Calculated properties

When CsCl-type cobalt monosilicide (Pm-3m, no. 221) (uniaxial strain ε = +1% along [001]) is calculated with HSE06 hybrid DFT (remark: without LO-TO splitting), the top zone-centre optical mode is 277 1/cm. When unstrained CoSi (B20 cubic, P213) is measured, the highest zone-centre phonon is 423.4 cm⁻¹ (single crystal, 40 K, inelastic neutron scattering).